Simulation summary

According to hybrid DFT (HSE06), BaSrO2 (barium strontium oxide) (P4/mmm) has a calculated band gap E_g of 3.60 eV.

According to DFT (LDA), Ca2HgF6 (calcium mercury fluoride) (Immm) has a calculated band gap E_g of 2.83 eV.

As measured, unstrained InGaO3 (β-Ga2O3 type, C2/m) has a band gap of 3.3 eV (approximate). At the CAM-B3LYP level, hexagonal InGaO3 (P63/mmc) (+1.6% biaxial strain in the (11-20) plane, other dimensions held) shows a calculated band gap E_g of 6.05 eV.

At the hybrid DFT (HSE06) level, ScMg2Sb (P4/mmm) shows a calculated band gap E_g of 0.00 eV.

According to DFT (LDA), InGa2BP4 (R3m) (+1% biaxial strain in the (0001) plane) (remark: doubtful: the gap is so narrow that the bands may be crossed or inverted) has a calculated band gap E_g of 0.09 eV.

At the hybrid DFT (HSE06) level, YPdP (yttrium palladium phosphide) (P63/mmc) (+2% biaxial strain in the (0001) plane) shows a calculated band gap E_g of 0.00 eV.

Measurements on AgAlO2 (R-3m) find a band gap of 3.2 eV (3-layer polytype, powder, diffuse reflectance). According to B1WC, delafossite silver aluminium oxide (R-3m) has a calculated band gap E_g of 2.88 eV.

According to HISS, SnSi (Cm) has a calculated band gap E_g of 1.08 eV.